First-principles data

Within r2SCAN meta-GGA, cubic Sb2PAs in P213 (remark: doubtful: it includes the strain energy of another functional's geometry) is found to have a formation energy from the elements of 0.33 eV/atom.

Within PET-OMAD-S+D3(BJ) (machine-learned potential), tetragonal silicon(IV) sulfide is found to have a formation energy from the elements of -0.77 eV/atom. When SiS2 (Ibam) is measured, the formation enthalpy is -250 kJ/mol (298 K, thermochemical tables).

Within r2SCAN meta-GGA, a 2D sheet of zirconium(IV) molybdate (remark: doubtful: it includes the strain energy of another functional's geometry) is found to have a formation energy from the elements of -2.52 eV/atom.

Within GGA-PBEsol, tetragonal LiSc in P4/mmm is found to have a formation energy from the elements of 0.13 eV/atom.

Within PET-OMAD-S (machine-learned potential), monoclinic GaScN2 in C2/m is found to have a formation energy from the elements of -1.09 eV/atom.

orthorhombic W3NbGeSi7 in Imm2 was studied in GGA-PBEsol, where its formation energy from the elements equals -0.42 eV/atom.

tetragonal SrCaGaSbO6 in I-4 was studied in r2SCAN meta-GGA, where its formation energy from the elements equals -2.51 eV/atom.

LiIn3As2Se2 in P-4m2 was studied in r2SCAN meta-GGA, where its formation energy from the elements equals -0.72 eV/atom.

Within r2SCAN meta-GGA, rhombohedral Hg2Be3S2Se3 in R3m (remark: doubtful: it includes the strain energy of another functional's geometry) is found to have a formation energy from the elements of -0.57 eV/atom.

monoclinic CuMnV2Te7 in C2 was studied in GGA-PBE (remark: doubtful: it includes the strain energy of another functional's geometry), where its formation energy from the elements equals 0.02 eV/atom.

ZrTi3Si4 in Pmm2 was studied in DFT-LDA (remark: doubtful: it relaxed to a cell whose proportions differ from the given one's by over 8%), where its formation energy from the elements equals -0.62 eV/atom.

Within GGA-PBEsol, cubic potassium trichlorocadmate in Pm-3m is found to have a formation energy from the elements of -1.44 eV/atom. Experiment gives KCdCl3 (Pnma) a formation enthalpy of -844.7 kJ/mol, or -1.751 eV/atom (298 K, quoted from Glushko's handbook).

FeS in P4/nmm was studied in PBE+D3(BJ), where its formation energy from the elements equals -0.59 eV/atom. When FeS (troilite, P-62c) is measured, the formation enthalpy is -100 kJ/mol, or -0.5182 eV/atom (298.15 K).

monoclinic InGa5P3As3 in Pm was studied in MACE-MPA-0 (machine-learned potential), where its formation energy from the elements equals -0.36 eV/atom.

Within r²SCAN+rVV10, hexagonal HfZrN2 in P-6m2 (remark: doubtful: it includes the strain energy of another functional's geometry) is found to have a formation energy from the elements of -2.04 eV/atom.

Within r2SCAN meta-GGA, rhombohedral hafnium germanate in R-3m is found to have a formation energy from the elements of -2.43 eV/atom.

Within r2SCAN meta-GGA, rhombohedral LaLuSc2O6 in R32 (remark: doubtful: it includes the strain energy of another functional's geometry) is found to have a formation energy from the elements of -3.78 eV/atom.

Within GGA-PBE, rhombohedral sodium metaniobate in R3m (remark: doubtful: it includes the strain energy of another functional's geometry) is found to have a formation energy from the elements of -2.47 eV/atom. Measurements on NaNbO3 (orthorhombic perovskite, Pbcm) find a formation enthalpy of -1299 kJ/mol (powder, 298 K, oxide melt solution calorimetry with thermochemical cycle).

monoclinic YLaSi2O7 in C2 was studied in GGA-PBE, where its formation energy from the elements equals -3.23 eV/atom.

Within rev-vdW-DF2, FeNbS4 in P2/m is found to have a formation energy from the elements of -0.81 eV/atom.

hexagonal LaGa2 in P6/mmm was studied in GGA-PBEsol, where its formation energy from the elements equals -0.73 eV/atom. Experiment gives LaGa2 (P6/mmm) a formation enthalpy of -207.6 kJ/mol, or -0.7172 eV/atom (298 K, direct synthesis calorimetry).

Within PBE+D3(BJ), tetragonal CeBiSe2Cl2 in P4mm is found to have a formation energy from the elements of -1.36 eV/atom.

Ba3ZrSn2O9 in P4/mmm was studied in GGA-PBEsol, where its formation energy from the elements equals -2.71 eV/atom.

tetragonal CrMn3Zn4 in P4/mmm was studied in GGA-PBE (remark: not the ground state; doubtful: it includes the strain energy of another functional's geometry), where its formation energy from the elements equals 0.09 eV/atom.

trigonal Ga6N5P in P3m1 was studied in GGA-PBEsol, where its formation energy from the elements equals -0.44 eV/atom.

Within GGA-PBEsol, cubic LiNiGa2 in Fm-3m is found to have a formation energy from the elements of -0.42 eV/atom.

NaLiTi4O6 in P-3m1 was studied in GGA-PBE, where its formation energy from the elements equals -2.49 eV/atom.

Within SevenNet-l3i5 (machine-learned potential), rhombohedral AlNbCSi in R3m (remark: doubtful: it relaxed to a cell whose proportions differ from the given one's by over 8%) is found to have a formation energy from the elements of -0.24 eV/atom.

Within PET-OMAD-S (machine-learned potential), TaSi3C3Sn in Pmm2 is found to have a formation energy from the elements of 0.29 eV/atom.

Within optB86b-vdW, hexagonal zinc silicon nitride in P-6m2 is found to have a formation energy from the elements of 0.28 eV/atom.

Within PBE+D3(BJ), rhombohedral Al5P2As2Sb in R3m is found to have a formation energy from the elements of -0.40 eV/atom.

Within SevenNet-l3i5 (machine-learned potential), SrCaCu2Se4 in P4/mmm is found to have a formation energy from the elements of -0.94 eV/atom.